DFT results

MACE-MPA-0 (machine-learned potential) predicts that GaAlAsSb (space group Pmm2) (-2% uniaxial strain along [100]) has a mean atomic volume of 26.3 Å³ per atom.

PBE predicts that jadeite (NaAlSi2O6) (-1.5% isotropic strain within the (001) plane) has an effective mass of electrons of 0.43 m0.

MACE-MPA-0 (machine-learned potential) gives Ni3Ag3Sn2 (space group Pmm2) a K0 of 99 GPa.

rev-vdW-DF2 predicts that monoclinic ordered Sn0.75Ge0.25Se (space group Cm, monoclinic) has an average Se-site bond length (first coordination sphere) of 2.885 Å.

WC predicts that tetragonal NiAg2Al3 (space group P4/mmm, tetragonal) (+1.5% isotropic strain within the (001) plane) has an electronic DOS in a window of about ±0.2 eV centered on the Fermi energy of 0.260 states/eV per atom.

PBEsol predicts that CoAgCu2Al6 (space group P3m1) (+0.8% uniaxial strain along [0001]) (remark: doubtful) has a strain-induced change in total energy of 0.758 meV/atom.

PBE gives PdNiSi2 (space group Pmn21) (-2% biaxial strain in the (100) plane) a mean atomic volume of 13.5 Å³ per atom.

MACE-MPA-0 (machine-learned potential) gives monoclinic ordered Mg0.375Zn0.625Se (space group Pm, monoclinic) a Voigt–Reuss–Hill shear modulus of 21.15 GPa, a VRH-averaged elastic modulus E of 55.83 GPa, a ν_VRH of 0.320, an aggregate compressional wave velocity VP of 4.323 km/s, a polycrystalline shear wave velocity of 2.225 km/s and an elastic-constant Debye temperature TD of 253.5 K.

PET-MAD-S 1.6 (machine-learned potential) gives tetragonal Ti2MoN3 (space group I4/mmm, tetragonal) (remark: without LO-TO splitting) a highest optical phonon frequency at Γ of 572 1/cm.

PBE predicts that monoclinic ordered Ge1.5Si1.5N4 (space group Pm, monoclinic) (-1.5% uniaxial strain parallel to [100]) has a strain-induced change in total energy of 2.006 meV/atom and a uniaxial tensile stress (negative in compression) of -3.546 GPa.

r2SCAN gives cubic RuCu (space group Pm-3m, cubic) an electronic DOS in a window of about ±0.2 eV centered on the Fermi energy of 1.153 states/eV per atom and a Fermi-surface average of vF of 4.061 10⁵ m/s.

When YAl3 (P63/mmc) is measured, the formation enthalpy is -186 kJ/mol (give or take 0.019, at 298 K, by high-temperature Calvet calorimetry). LDA gives L12 YAl3 (space group Pm-3m) an E_f of -0.49 eV per atom.